PET-OMat-S (machine-learned potential) run on BaLa2Se3 (space group #164) finished: incompressibility = 53 GPa
SevenNet-0 (machine-learned potential) run on Ac2SeH4 (space group #166), lattice parameters set to Ac2SH4 values finished: incompressibility = 77 GPa
SevenNet-0 (machine-learned potential) run on Ca3STe2 (space group P-3m1) finished: incompressibility = 42 GPa
GFN1-xTB (tight binding) run on SiSn (space group P3m1) finished: incompressibility = 59 GPa
HSE06 run on SnSi4O9 (space group C2) finished: incompressibility = 127 GPa
rev-vdW-DF2 run on SnPtS4 (space group #12) finished: incompressibility = 44 GPa
MACE-MPA-0 (machine-learned potential) run on MoCo5 (space group #65) finished: incompressibility = 206 GPa
r2SCAN+D3(BJ) run on VMo3S7Se (space group P3m1), on the lattice of NbMo3S7Se finished: incompressibility = 49 GPa
PET-OMAD-S (machine-learned potential) run on ordered Mg0.25Cd0.5Zn0.25Te (space group #156) finished: incompressibility = 40 GPa
PBEsol run on LaNi4Ag (space group #216) finished: incompressibility = 141 GPa
MACE-MPA-0 (machine-learned potential) run on LaHgSbS (space group R-3m) finished: incompressibility = 51 GPa
SevenNet-l3i5 (machine-learned potential) run on La2GaTe (space group #166) (remark: doubtful: it relaxed to a cell whose proportions differ from the given one's by over 8%) finished: incompressibility = 45 GPa
PET-OMAD-S (machine-learned potential) run on RePt5 (space group #189) finished: incompressibility = 285 GPa
PBEsol run on RbIrS2 (space group #194) finished: incompressibility = 77 GPa
PET-OMat-S (machine-learned potential) run on SnB2Te4 (space group I422) finished: incompressibility = 36 GPa
SevenNet-l3i5 (machine-learned potential) run on EuNi2Ga (space group #194) finished: incompressibility = 72 GPa
HSE06 run on ZrGeO4 (zirconium germanate) (space group #119) finished: incompressibility = 194 GPa [measured: ZrGeO4 (I41/a): bulk modulus 238 GPa (high-pressure angle-dispersive powder X-ray diffraction)]
AM05 run on ordered Cs0.5Rb0.5HgSb0.5P0.5 (space group #164) finished: incompressibility = 28 GPa
HSE06 run on LaFe2Ge (space group #194) (remark: doubtful: the cell isn't fully relaxed) finished: incompressibility = 70 GPa
SG4 run on ordered Mg0.2Hg0.8Se0.4Te0.6 (space group #119) finished: incompressibility = 43 GPa
PBEsol run on Fr2PtH4 (space group #139) finished: incompressibility = 14 GPa
PET-MAD-S 1.6+D3(BJ) (machine-learned potential) run on YInCl6 (space group #15) finished: incompressibility = 14 GPa
PET-OMat-S (machine-learned potential) run on V11Mn (space group Immm) finished: incompressibility = 179 GPa
PET-OMat-S (machine-learned potential) run on Ti3MoCo4 (space group #166) finished: incompressibility = 164 GPa